Computed values

Calculations on the neutral Bi_Fe defect in rhombohedral bismuth ferrite (relative to the pure elements, supercell of 30 atoms) with GGA-PBE yield an energy of formation of 2.18 eV.

With MACE-MPA-0 (machine-learned potential), we obtain for Ba2SrZr2SnO9 (P3m1, #156) an E_form of -3.04 eV/atom.

Calculations on W3Mo2 (C2/m) with DFT-LDA yield an a of 12.93 Å, a b lattice parameter of 4.429 Å, a length of lattice vector c of 2.709 Å, a volumetric mass density of 16.07 g/cc, an average nearest-neighbor distance of 2.709 Å and a conventional unit cell angle β of 97.99 degrees.

Calculations on the (010) surface of CoPt2Ni2 (Imm2) (3.6 Å film) with GGA-PBEsol yield a surface energy γ of 2.37 J/m2.

With GGA-PBEsol, we obtain for the neutral Va_H defect in α-cesium bifluoride (I4/mcm, #140) (supercell size: 32 atoms) a mean outward NN displacement Δr around the defect of -0.162 Å and a maximum atomic displacement in the host lattice of 0.162 Å.

With GGA-PBEsol, we obtain for V2STe2 (P-6m2) a net magnetic moment μ of 0.24 μB per atom.

Calculations on a 2D sheet of indium monotelluride (InTe) (R3m, #160) (2-layer-thick film) with r2SCAN meta-GGA yield an ionization potential of 5.23 eV.

With PET-OMat-S (machine-learned potential), we obtain for the Ti_Zr defect in hafnium zirconium vanadium nitride HfZrVN3 (P3m1, #156) (sublattice concentration 1/4) a substitution energy E_sub of 0.15 eV.

With PBE+D3(BJ), we obtain for a sheet of HfSeTe (P3m1) (3 layers) an energy of cleavage of 0.48 J/m2.

With DFT-LDA, we obtain for a 2D sheet of gallium(II) sulfide (GaS) (P-6m2, #187) (3-layer-thick film) an energy of cleavage of 0.17 J/m2.

Calculations on a sheet of MoSeTe (Pmn21) (1 layer) with r2SCAN+D3(BJ) yield a calculated minimum direct energy gap of 0.354 eV.

Calculations on the neutral Va_Se defect (site 2 of 2) in a sheet of Hf3S4Se2 (supercell size: 27 atoms) with GGA-PBE yield a calculated max. energy gap near EF of 1.272 eV and a calculated HOMO-LUMO gap of 0.000 eV.

With PET-OMat-S (machine-learned potential), we obtain for the (11-20) face of Co-Pd compound CoPd (P-6m2, #187) (film 9.3 angstroms in thickness) a surface energy γ of 1.69 J/m2.

With GGA-PBE, we obtain for the (110) face of Cu-Zn compound Cu4Zn (I4/m, #87) (film 12.3 angstroms in thickness) a work function Φ of 4.28 eV.

With MACE-MPA-0 (machine-learned potential), we obtain for tungsten mononitride (WN) (P6_3mc, #186) a V/N of 12.0 Å³ per atom. Experimentally, WN (P-6m2) has a volume of 10.23 Å³/atom (diffraction).

Calculations on a neutral Se vacancy (3-fold site) in Sb6SSe4Te4 (Cm) (30-atom cell, from the pure elements) with PET-MAD-S 1.6+D3(BJ) (machine-learned potential) yield an energy of formation of 1.66 eV.

Calculations on a 2D sheet of hafnium zirconium sulfide HfZr2S6 (C2/m, #12) (2-layer-thick film) with HSE06@PBE yield a calculated band gap of 1.98 eV.

With PET-OMat-S (machine-learned potential), we obtain for the Fe-W-Ni compound Fe2W2Ni (Cmmm, #65) an E_form of 0.11 eV/atom.

With HSE06 hybrid DFT, we obtain for the (11-20) PbMgSeTe surface (R3m, #160) (film 8.5 angstroms in thickness) a calculated minimum direct energy gap of 2.388 eV.

Calculations on the Bi_Sn defect in Cu3Ti-type Cu3Sn (dopant: Bi, 12.5%) with GGA-PBEsol yield a N(E) within ~0.4 eV of EF of 0.255 states/eV per atom.

With DFT-LDA, we obtain for the (001) MnP-type platinum silicide surface (film 12.0 angstroms in thickness) (remark: doubtful: it includes the strain energy of another functional's geometry) a surface energy γ of 1.80 J/m2.

Calculations on beta-quartz germanium dioxide with r2SCAN meta-GGA yield a calculated band gap of 3.62 eV. Experimentally, GeO2 (rutile, P42/mnm) has a band gap of 4.68 eV.

With GGA-PBEsol, we obtain for a (10-10)-oriented slab of zirconium nitride (ZrN) (thickness: approx. 8 Å) a N(E) within ~0.2 eV of EF of 0.385 states/eV per atom.

Calculations on a 2D sheet of 1T-tin diselenide (P-3m1, #164) (1 monolayer) with r2SCAN+rVV10 yield an energy of cleavage of 0.27 J/m2.

Calculations on the (11-20) surface of ZnSiN2 (R3m) (7.6 Å film) with DFT-LDA (remark: doubtful: it includes the strain energy of another functional's geometry) yield a surface energy γ of 1.68 J/m2.

Calculations on a 2D sheet of Bi5SbSeTe8 (Cm, #8) (1 monolayer) with PBE+D3 yield an ionization potential of 5.20 eV.

Calculations on ordered PdSi0.75Ge0.25 (Pm, #6) with MACE-MPA-0 (machine-learned potential) yield a compression modulus of 134 GPa.

Calculations on the (010) surface of FeNiB2 (P21/m) (9.1 Å film) with DFT-LDA (remark: doubtful: it includes the strain energy of another functional's geometry) yield a surface energy γ of 3.57 J/m2.

Calculations on a 2D sheet of zirconium tin selenide ZrSn2Se6 (C2/m, #12) (2-layer-thick film) with r2SCAN+rVV10 yield a calculated minimum direct energy gap of 0.993 eV.

With EAM (force field), we obtain for Au (Fm-3m) a compression modulus of 167 GPa. Measurements on it find a bulk modulus of 172 GPa.

With GGA-PBEsol, we obtain for the (010) surface of RbAlO2 (Pna21) (4.0 Å film) an E_vac − E_CBM of 1.99 eV.

With GGA-PBE, we obtain for the (100) Ga3AsSb2 surface (I-4m2, #119) (film 10.6 angstroms in thickness) an ionization potential of 4.52 eV.